First-principles data

r2SCAN+SOC predicts that La3As2S [P-3m1, trigonal] has a mean density of states in a window of roughly ±0.2 eV centred on E_F of 0.324 states/eV per atom.

GGA-PBEsol gives a (010)-oriented surface of WVGeSi3 [Amm2, orthorhombic] (9.0-Å-thick slab) an average nearest-neighbor distance of 2.526 angstrom, a film thickness (nucleus to nucleus) of 7.309 angstrom and a shortest nearest-neighbor distance of 2.487 angstrom.

HSE predicts that a (11-20)-oriented surface of Ni2HfAs2 [P-3m1, trigonal] (5.9-Å-thick slab) has a work function φ of 4.65 eV.

HSE gives Ga substituting for Cu in B2 PdCu [Pm-3m] (12.5% Ga) a mean density of states in a window of roughly ±0.4 eV centred on E_F of 0.188 states/eV per atom.

DFT-LDA gives In substituting for Pt in Ba4PtO6 [R-3c] (1 in 4) (remark: doubtful) a total spin moment m_s of the cell of 0.070 Bohr magnetons and a largest single-site spin moment (m_max) of 0.012 Bohr magnetons.

HSE predicts that a (110)-oriented surface of Bi2HgCaBa [Cmc21, orthorhombic] (9.4-Å-thick slab) has a calculated energy band gap of 0.95 eV.

HSE predicts that a (11-20)-oriented surface of Co2Rh3Ru [P3m1, trigonal] (5.3-Å-thick slab) has a net spin moment of 1.60 μB per atom.

r²SCAN gives Pd3AuSn2Sb6 [R-3] an average volume per atom of 23.7 Å3/atom.

r²SCAN gives a (010)-oriented surface of WNb [Amm2, orthorhombic] (11.2-Å-thick slab) (remark: doubtful) a mean density of states in a window of roughly ±0.2 eV centred on E_F of 0.929 states/eV per atom.

r²SCAN gives Si substituting for Ga in ScGaAl2N4 [Cmmm] (1 in 4) a ΔE_sub of 0.07 eV.

PET-MAD-S 1.6+D3(BJ) (machine-learned potential) predicts that Bi2Li4NaCs [P3m1, trigonal] has a B_0 of 17 GPa.

r²SCAN gives CdSe [C2, monoclinic] an average volume per atom of 25.4 Å3/atom. Experimentally, CdSe (P63mc) has a volume of 28.05 Å³/atom (diffraction).